DFT results

At the PBEsol level, orthorhombic ordered Si0.5Ge0.5 (Pmma) shows a lowest zone-center optical phonon frequency (negative if imaginary) of 93.09 1/cm.
According to PBE, monoclinic AlAsIn2Sb2 (Pm) has a heat of formation of -0.17 eV atom⁻¹.
At the PET-OMat-S (machine-learned potential) level, Cr2NCl (P3m1) shows a bulk modulus of 62 GPa.
According to r2SCAN, monoclinic zinc tin nitride (Cm) has a ρ_calc of 6.461 g/cm^3 and a mean nearest-neighbour distance of 2.044 Å.
According to MS2, hexagonal Al2As3Sc (P-6m2) (remark: doubtful: it includes the strain energy of another functional's geometry) has a heat of formation of -0.62 eV atom⁻¹.
According to PBEsol, monoclinic indium pyrosilicate (C2/m) (at 5 GPa) has an atomic volume of 11.8 Å^3/atom. Experimentally, In2Si2O7 (C2/m) at ambient pressure has a volume of 11.89 Å³/atom (300 K, diffraction).
According to PBE, monoclinic Al2N6Sc3Y (C2/m) has an orientationally averaged effective hole mass (harmonic average) of 0.364 mₑ.
According to WC, Pt2Co2GeSi3 (Pm) has an atomic volume of 13.6 Å^3/atom.
According to r2SCAN, trigonal Se2SnTeZn2 (P3m1) (at 1.5 GPa) has a calculated band gap of 0.48 eV.
At the r²SCAN+D3(BJ) level, trigonal MoS2TaTe2 (P3m1) shows a D(E) averaged from about 0.2 eV below to about 0.2 eV above EF of 0.532 states/eV per atom.
According to HSE06, wurtzite aluminium nitride (P6_3mc) (on the lattice of GaN) has a calculated smallest direct gap of 4.848 eV. Experiment gives unstrained AlN (2H, P63mc) a band gap of 6.2 eV (300 K).
According to r2SCAN, rock-salt VC (Fm-3m) has an elastic stiffness constant C44 of 211.3 GPa, a Poisson's ratio (Voigt–Reuss–Hill average) of 0.213, a polycrystalline longitudinal sound velocity of 10.35 km s⁻¹, a transverse sound velocity vt of the polycrystalline aggregate of 6.249 km s⁻¹ and a Debye temperature (elastic) of 991.6 K. Experimentally, it has a Poisson's ratio of 0.22 (298 K).